Calculated properties

According to HSE, CoPt3 in Pm-3m (+3% biaxial strain in the (001) plane) has a calculated electronic band gap of 0.0 eV.

According to MS2, CdSn2Se2Te in P3m1 (+3% biaxial strain in the (0001) plane, other dimensions held) has a calculated electronic band gap of 0.2 eV.

When Si0.5Ge0.5 (alloy, amorphous) is measured, the optical gap is 1.45 eV (film, hydrogenated a-Si,Ge:H, about 50 at.% Ge, glow discharge, Tauc plot). At the WC level, hexagonal SiGe in No. 187 (P = 6 GPa) shows a calculated electronic band gap of 0.2 eV.

According to GAM, rhombohedral Sr2LaRuO6 in No. 148 (remark: not the ground state) has a calculated electronic band gap of 0.8 eV.

At the B1WC level, tetragonal ScSi2TaO8 in No. 119 shows a calculated electronic band gap of 5.1 eV.

According to HSE, monoclinic Ba2SiGeO6 in No. 4 has a calculated electronic band gap of 5.7 eV.

At the RS-DDH level, trigonal KLuSe2 in No. 164 shows a calculated electronic band gap of 3.3 eV.

According to MS0, orthorhombic CdSnSTe in No. 25 (in the CdHgSTe lattice) has a calculated electronic band gap of 0.0 eV.

At the HSE level, tetragonal Ge3Si2C in No. 119 (remark: doubtful) shows a calculated electronic band gap of 0.2 eV.

At the HSE level, tetragonal ZrMg2Ga in No. 139 shows a calculated electronic band gap of 0.0 eV.

At the HSE level, Ag2HgZrSTe3 in Cm shows a calculated electronic band gap of 0.8 eV.

According to HSE, Mg5PdIn in P4/mmm has a calculated electronic band gap of 0.0 eV.

At the HSE12s level, Al2BPAs2 in P3m1 shows a calculated electronic band gap of 1.1 eV.

At the HSE12+SOC level, monoclinic Cu2MgSiSeSTe2 in No. 8 shows a calculated electronic band gap of 1.8 eV.

According to TPSS, hexagonal CsIrS2 in No. 194 has a calculated electronic band gap of 1.3 eV.

According to revM06, orthorhombic Ga3AlSbAs3 in No. 25 has a calculated electronic band gap of 2.4 eV.

At the HSE level, orthorhombic HfMo2N2 in No. 71 shows a calculated electronic band gap of 0.0 eV.

Experiment gives Al0.2In0.8P (P63mc) a band gap of 1.8 eV (nanostructure, 300 K, broad cathodoluminescence peak assigned to the shell). At the r²SCAN level, In4AlP5 in I-4m2 shows a calculated electronic band gap of 1.4 eV.

At the r2SCANh level, cubic Ba2MgWO6 in No. 225 (in the Ba2CdWO6 lattice) shows a calculated electronic band gap of 4.0 eV.

At the HSE level, tetragonal ZrSnO4 in No. 119 (+0.8% biaxial strain parallel to (001)) shows a calculated electronic band gap of 4.9 eV.

According to r2SCAN+SOC, monoclinic Ga3InAsSb2P in No. 6 has a calculated electronic band gap of 0.2 eV.

According to PBEsol+D3, rhombohedral Mg2AlGa3O8 in No. 166 (under +4.5% shear between [11-20] and [1-100]) has a calculated electronic band gap of 3.4 eV.

As measured, unstrained Cu2O (cubic, Pn-3m) has a band gap of 2.17 eV (298 K). According to HSE, cubic Cu2O in No. 224 (under +3% shear between [110] and [001]) has a calculated electronic band gap of 1.9 eV.

According to HSE, tetragonal Mg2Os2P in No. 127 has a calculated electronic band gap of 0.0 eV.